First-principles data

formula, symmetry, system, theory, remark, result, measured
La3Ir2PtSn3 (10-10), "P-62m, hexagonal", t_film = 6.5 Å, r2SCAN, -, ⟨d_NN⟩ 2.811 Å; vertical distance between the film's topmost and bottommost nuclei 5.232 Å; smallest interatomic separation 2.673 Å, -
Pb4GeSe5 (100), "I4, tetragonal", t_film = 9.5 Å, SOGGA, -, calculated E_gap 1.08 eV, "bulk Pb4GeSe5 (alloy, Fm-3m): band gap 0.35 eV (300 K)"
Be2Hf (11-20), "P6/mmm, hexagonal", t_film = 3.8 Å, HSE06, -, electron work function 4.24 eV, -
SrMg2Sn2, "P4/nmm, tetragonal", -, PBEsol, -, electronic density of states near the Fermi level (within about 0.2 eV) 0.183 states/eV per atom, -
YVGe (001), "P4/nmm, tetragonal", t_film = 7.6 Å, r2SCAN+D3(BJ), -, electron work function 2.55 eV, -
UAu2Sn, R-3m, "Pb substituting for Sn, 1 in 8", PBEsol, -, unit-cell edge length a 4.923 Å; unit-cell edge length c 12.03 Å; mean dopant-site bond length (CN = 8) 3.048 Å; lattice volume change on a per-atom basis 0.535 %, -
TiW4 (110), "I4/m, tetragonal", t_film = 14.9 Å, HSE06, -, electron work function 4.04 eV, -
Hf4AlC2Se, "P-6m2, hexagonal", "point defect Te_{Se}, sublattice concentration 1/4", HSE06, -, electronic density of states near the Fermi level (within about 0.4 eV) 0.188 states/eV per atom, -
Zr2TiGa2 (101), "P4/mbm, tetragonal", t_film = 11.6 Å, r2SCAN, -, electron work function 3.63 eV, -
AgSbH4F2, "I4/mmm, tetragonal", -, r2SCAN, -, formation enthalpy -0.46 eV per atom, -
MnPtSe4, "C2/m, monoclinic", -, r2SCAN, not the ground state; doubtful: it includes the strain energy of another functional's geometry, formation enthalpy -0.54 eV per atom, -
YSc2Al, "P4mm, tetragonal", "point defect Pb_{Al}, sublattice concentration 1/8", PET-OMat-S (machine-learned potential), -, substitution energy 0.14 eV, -
ZrAuAl2 (100), "Cmcm, orthorhombic", t_film = 10.2 Å, PBEsol, -, electronic density of states near the Fermi level (within about 0.2 eV) 0.643 states/eV per atom, -
HgZn2SSe2 (010), "Cm, monoclinic", t_film = 8.0 Å, WC, -, specific surface energy 0.39 J m-2, -
ordered Ta0.375Nb0.625P, "Amm2, orthorhombic", "neutral point defect V_{Ta} (site 1 of 2), calculated in a cell of 32 atoms", WC, -, calculated energy gap between occupied and unoccupied states 0.000 eV, -
Cu2ZnSnSe4, "I-42m, tetragonal", -, PBE0, -, calculated widest gap in the density of states around E_F 1.338 eV; calculated energy gap between occupied and unoccupied states 1.338 eV, Cu2ZnSnSe4 (kesterite): band gap 1.0 eV (direct)